When the gas-phase reaction MoO2Br2 + SiH(OSiH3)3 → MoO2(Si(OSiH3)3)Br + HBr (second reactant: a molecular model of a hydride; surface modeled: silica) is calculated with r²SCAN-D4//ωB97X-D3(BJ) (remark: not checked against measurements; another of the model's groups binds in the highest saddle, which may lie too low), the 298 K activation enthalpy for the singlet channel measured from the separated-reactant asymptote is 149.0 kJ/mol.

We ran rev-vdW-DF2 on an adsorbed CHC layer on Si-terminated h-MoSi₂(101̄1) (1.07 nm² of surface per periodic cell) (remark: not checked against measurements; the surface itself rearranges) and found that its mean formation energy per adsorbate at 8.4 per nm², against CH₄(g) and H₂(g) is 3.21 eV, its mean formation energy per adsorbate at 9.4 per nm², against CH₄(g) and H₂(g) is 3.32 eV, its mean formation energy per adsorbate at 12.2 per nm², against CH₄(g) and H₂(g) is 3.55 eV and its mean formation energy per adsorbate at 14.1 per nm², against CH₄(g) and H₂(g) is 3.78 eV.

We ran transition-state theory on rev-vdW-DF2//r²SCAN+rVV10 on TaCl5 adsorbed on a full inhibitor layer of butanethiol (bound by BuSH → C4H9* + S* + ½ H2; 2.7 per nm²), less one molecule per cell, on clean tungsten (110) surface (at a gas pressure of 10 Pa, in a 1.48 nm² simulation cell) (remark: not checked against measurements; with estimated vibrations) and found that its log10 of the equilibrium fractional coverage by the intact molecule at 400 °C, ignoring reactions is 0.0.

We ran r²SCAN+rVV10 on the reaction O-H* + HfCl4 → O-HfCl3* + HCl (first ligand exchange) on Si(111), with one OH on each top Si atom (1.15 nm² cell) (remark: this method missed its lab check on barriers; the saddle covers only part of the step) and found that its E_a (relative to the adsorbed state) is 0.29 eV, its apparent activation energy (TS relative to the separated reactants) is -0.87 eV, its E_a,rev (from an intermediate) is 0.36 eV and its overall energy barrier including desorption (largest rise from any state to a later one) is 0.29 eV.

When the reaction SiH2Cl* → SiH* + HCl(g) (elimination from an adsorbed fragment; the group's Cl leaves with one of its own H atoms) at two bonded surface atoms (Ge-SiH2Cl and Ge-H) on otherwise hydrogen-terminated Ge(110) surface (cell cross-section 1.36 nm² parallel to the surface) is calculated with rev-vdW-DF2//r²SCAN+rVV10 (remark: not checked against measurements), the reaction barrier is 2.29 eV, the reverse activation energy from the adsorbed products is 0.15 eV and the overall energy barrier including desorption (largest rise from any state to a later one) is 2.43 eV.

When substitutional N at the O site in a-InGaZnO with In:Ga:Zn = 2:1:2 (on a threefold-coordinated O site with Ga (1.78, 1.91 Å) and In (2.15 Å) neighbors in the pristine host) is calculated with r²SCAN (remark: a learned potential made the glass; not checked against measurements, and a related check on crystals missed; a single hole may be bound too weakly; one site in one model), the (+1/0) level's depth below the conduction band minimum is 0.41 eV, the (0/-1) level's depth below the conduction band minimum is 0.11 eV, the (+1/0) level relative to the valence band maximum is 0.85 eV and the (0/-1) level relative to the valence band maximum is 1.14 eV.

When atomic sulfur adsorbed on the (111) surface of Ni (Fm3̄m) (surface: vicinal (332) (unreconstructed), step: B (close-packed, triangular microfacet), terrace width: 11.3 Å, coverage: 1 S/7.3 Å of step, site: mid-terrace fcc hollow, coordination: 3 Ni_terrace) is calculated with RPBE on rescaled PBEsol geometries, the S site moment, m(S) is 0.1 μ_B.

When Ru2P (Pnma) is measured, the volume is 13.09 Å³/atom (diffraction). We ran rev-vdW-DF2 on Ru₂P (Pnma) (remark: has imaginary modes) and found that its volume is 13.2 A^3/atom.

When CHCHCHCHCHCHO(ads) → CHCHCHCHCHCO(ads) + H(ads) on the Rh(111) surface is calculated with rev-vdW-DF2, the stretched C-H bond length in the TS geometry (bond breaking) is 1.49 Å, the magnitude of the TS imaginary frequency with the slab atoms held fixed is 655 cm⁻¹, the q_Bader(ads) at the TS is -0.69 e and the change in forward activation energy on including zero-point energy is -0.21 eV.

We ran ωB97M-V//ωB97X-D3(BJ) on gaseous MoBr(CO)2⁺ (triplet, cation of: bromodicarbonylmolybdenum) (remark: the singlet is spin-contaminated, so the true gap is probably about twice this; a ground state's spin is unsure) and found that its relative electronic energy of the singlet (triplet = 0) is 0.26 eV.

We ran r²SCAN on gallium diffusion by exchange with a vacancy in TiAl₃ (I4/mmm) (occupying the Al lattice site, associated with a missing Al atom) and found that its q_Bader(Ga) at the transition state is -1.12 e, its μ(Ga) at the transition state is 0.0 μ_B, its relaxation volume ΔV_rel at the transition state is -1.9 Å³, its d_min(Ga-Al) at the TS is 2.67 Å and its d_min(Ga-Ti) at the TS is 2.83 Å.

We ran RPBE on r²SCAN+rVV10 geometries on one Ru atom on free-standing monolayer 1H-MoTe2 with O in place of one Te of the upper face (remark: the same calculation in r2SCAN+rVV10 missed its lab check) and found that its E_b at the lowest-energy site, relative to the free atom (positive = bound) is 3.36 eV, its saddle-point energy for permeation relative to the free atom is -1.86 eV, its ΔE_min (ref. adatom on pristine sheet) is -1.20 eV and its energy relative to an adatom on the pristine sheet at the transition state for passing through is 0.30 eV.

When the surface reaction SiCl₂I₂* → SiClI₂* + Cl* on the Si-terminated MnP-type RhSi(011) surface (axes b < a < c) is calculated with RPBE//rev-vdW-DF2 (remark: a reactant or product has no intact minimum; further bonds break past the saddle), the transition-state level on the energy profile, with the gas-phase reactant as zero is 0.59 eV.

When the gas-phase reaction Al(CH3CH(CH2)CH3)2F → Al(CH3CH(CH2)CH3)F + CH3CH(CH2)CH3 is calculated with PBE0-D3(BJ) (remark: not checked against measurements), the Δ_rH(298 K) is 311.1 kJ/mol and the entropy of reaction at 298 K and 1 bar is 196 J/(mol K).

When the Os_{Si} defect in β-Si₃N₄ (P6₃/m) (spin magnetic moments of 0 and 1 μB in charge states -2 and -3, respectively) is calculated with r²SCAN + one-dimensional multiphonon theory with HSE06 coupling (remark: one charge is never the lowest (negative U); the spin is unsure; the repulsion is overstated; depends on where the coupling is taken; such values missed their lab check badly, and real capture can be far faster), the σ_n (direct multiphonon, 300 K, q = -2) is 1.3e-21 cm².

When the gas-phase dissociation SnF4(C2H4)⁺ (in loosely held pieces) → SnF4⁺ + C2H4 is calculated with ωB97M-V//ωB97X-D3(BJ) (remark: not checked against measurements), the 0 K dissociation energy is 4.18 eV.

When the reaction TaH3(cyclo[CCHCHCHCH])(Cp)* → TaH3(Cp)* + cyclo[CCHCHCHCH]* on Si-terminated TaSi2(10-12) is calculated with r²SCAN+rVV10//rev-vdW-DF2 (remark: this method puts whole depositions too far uphill; the surface itself rearranges), the ΔE_rxn (species adsorbed separately) is -0.79 eV.

We ran GGA-PBEsol on cation-codoped polar orthorhombic Hf₀.₅Zr₀.₅O₂ containing Al (6.25% of cation sites) and Ta (6.25% of cation sites) (zero stress, single Hf₁₄Zr₁₄Al₂Ta₂O₆₄ SQS, single domain, axis 1 ∥ long axis, axis 3 ∥ P (fluorite reference)) (remark: not checked against measurements) and found that its C44 is 81 GPa, its C55 is 76 GPa and its C66 is 114 GPa.

When YMgAl (P-62m) (r2SCAN structure) is calculated with LAK + Boltzmann transport with a constant relaxation time (remark: the same calculation in r2SCAN missed its lab check on Hall coefficients for a constant mean free path; the mean Hall coefficient's sign depends on the scattering that is assumed; so anisotropic that a polycrystal's value can lie far from the mean), the low-field Hall coefficient R_0 for H ∥ a at T = 295 K is -8.58 ×10⁻¹⁰ m³/C, the low-field ordinary R_H (295 K, H ∥ c) is 80.3 ×10⁻¹⁰ m³/C and the ordinary Hall effect (OHE) coefficient averaged over orientations at 295 K (weak field, negative for electrons) is 21.1 ×10⁻¹⁰ m³/C.

When an I atom (bonded to 3 Ru of the surface) of reacted HI (split into I (on Ru) and H (on Ru)) on Ru(0001), with a quarter layer of O in hcp hollows (2×2) (coverage 0.99 per nm²) is calculated with r²SCAN ΔSCF on r²SCAN+rVV10 geometries (remark: its lab check passed, but had no case like this; other products may be lower), the I 3d5/2 core-electron binding energy (CEBE) from E_F on a scale anchored to one measured line is 619.70 eV.

When an ordered monolayer of the silanetriol C12H25F3O3Si (O-H* + R-Si(OH)3 → O-Si(OH)2R* + H2O, R = 12,12,12-trifluorododecyl) on OH-terminated α-quartz SiO₂(0001) with 9.7 geminal OH groups per nm² (3.25 molecules/nm², 2 per cell) is calculated with rev-vdW-DF2 (remark: this kind of calculation missed its lab check; the silanes aren't cross-linked), the coating thickness t (highest atom of the surface before coating to highest atom of the monolayer, H ignored) is 12.2 Å.

We ran r²SCAN+rVV10 on ZrO₂:Mn (3.12 cat%) in the monoclinic P21/c phase with compensating V_O on 1.56% of sites (cell and ions relaxed to zero stress, single Zr₃₁MnO₆₃ SQS cell) (remark: not checked against measurements) and found that its bulk modulus (Voigt–Reuss–Hill average) is 183 GPa and its Hill average of the shear modulus, μ_H is 89 GPa.

We ran a collision-limit estimate on r²SCAN-D4//PBE0-D3(BJ) on the gas-phase reaction MoF5(NHMe) → MoF5 + NHMe (remark: not checked against measurements) and found that its common logarithm of an upper bound on the high-pressure-limit rate constant in s⁻¹ at 200 °C is -5.9, its common logarithm of an upper bound on the high-pressure-limit rate constant in s⁻¹ at 300 °C is -1.4 and its common logarithm of an upper bound on the high-pressure-limit rate constant in s⁻¹ at 400 °C is 1.7.

We ran r²SCAN+rVV10 on the reaction PCl3 → PCl2* + Cl* on a-HfO₂ slab with 6.7 surface OH per nm² (cell footprint 1.19 nm²) (remark: an unconfirmed saddle; one patch of a glass that a learned potential made; other bonds change too) and found that its d_TS(P–O) of the bond formed in the reaction is 2.39 Å, its d_TS(Cl–Hf) of the bond formed in the reaction is 3.06 Å, its d_TS(P–Cl) of the bond cleaved in the reaction is 2.25 Å and its lower bound on the imaginary frequency of the transition state is 60 cm⁻¹.

When an O vacancy near the interface of Al2O3 on Al0.25Ga0.75N(0001) (0.8 Å into the amorphous Al2O3 from interface 1, the Ga face, (0001), of Al0.25Ga0.75N against Al2O3, total charge 0, reaction: the O vacancy + H2 → 2 H on its cations) is calculated with RPBE (remark: one path at one site in one model; an end point may not be fully relaxed; the path dips below its end; the products have a lower arrangement; not checked against measurements), the reaction energy is -0.09 eV.

When a suspended (110)-oriented film, 1.84 nm in thickness, of CuAl₂ (I4/mcm) (17 atomic planes, both surfaces truncated at the Al plane 1.35 Å above the next Al plane, ordered array of 4.9 F adatoms per nm² on the upper surface) is calculated with RPBE on rescaled r²SCAN geometries (remark: this method missed its lab check on elements' work functions), the work function Φ averaged over both faces is 4.25 eV.

When the anatase polymorph of TiO₂ with 1 O-site vacancy and substitution of 2 Ti by Ga per 12 formula units (lowest-energy configuration found, relaxed to zero stress, space group C2/m) is calculated with HSE06 on r²SCAN+rVV10 geometries (remark: not checked against measurements), the calculated VBM–CBM gap is 4.22 eV.

We ran optB88-vdW on rev-vdW-DF2 geometries on an ordered monolayer of the thiol C2H6S (R-SH → RS* + ½ H2, R = ethyl) on bare Au(111) substrate (5.49 molecules/nm², 2 per cell) (remark: not checked against measurements; noisy by about 0.05 eV; without the herringbone reconstruction) and found that its work function of the surface without the monolayer is 5.49 eV.

When a complex of one oxygen vacancy and one added nitrogen atom near the boundary between an amorphous Al₂O₃ film and bixbyite-phase In₂O₃(001) (at a depth of 1.9 Å in amorphous Al₂O₃ from interface 1) is calculated with TASK (remark: one site in one model; shallow levels aren't counted), the lowest-energy charge state when the Fermi level lies at the valence band edge of bixbyite In₂O₃ is 3 e and the stable charge state with the Fermi level at the conduction band minimum of bixbyite In₂O₃ is -1 e.

When the dissociative attachment process e + TaCl₄(OCH₂CF₃) → Cl⁻ + TaCl₃(OCH₂CF₃) in the gas phase is calculated with r²SCAN-D4//ωB97X-D3(BJ) (remark: not checked against measurements), the thermochemical onset at 0 K is 0.43 eV.

We ran PBEsol (partly with r²SCAN force constants) + T-matrix and Boltzmann transport on a zinc atom occupying a boron lattice site in cubic BN (q = -1, defect density 1×10²⁰ cm⁻³, without phonon-carrier scattering) (remark: the same calculation in r2SCAN missed its lab check on dopants that give free carriers; the defect's scattering is probably a little low) and found that its average inverse phonon lifetime due to defects at 3 THz is 0.76 ns⁻¹, its average inverse phonon lifetime due to defects at 4 THz is 3.8 ns⁻¹, its average inverse phonon lifetime due to defects at 6 THz is 190 ns⁻¹, its average inverse phonon lifetime due to defects at 8 THz is 220 ns⁻¹, its average inverse phonon lifetime due to defects at 12 THz is 65 ns⁻¹ and its average inverse phonon lifetime due to defects at 16 THz is 97 ns⁻¹.

We ran r²SCAN ΔSCF on r²SCAN+rVV10 geometries on an N atom (bonded to N and O) of intact adsorbed N2O on Ir(111)-(2×2)-O (θ = 1/4, fcc sites) (coverage = 0.98/nm2) (remark: not checked against measurements; at best metastable, as a reacted form is lower) and found that its core-level N 1s binding-energy shift (relative to N bonded to N and O in gaseous N2O, after adding the adsorbate-free surface's work function) is -3.86 eV, its initial-state part of the N 1s shift (relative to N bonded to N and O in gaseous N2O, after adding the adsorbate-free surface's work function) is 1.06 eV and its final-state (screening) part of the N 1s shift (relative to N bonded to N and O in gaseous N2O, after adding the adsorbate-free surface's work function) is -4.92 eV.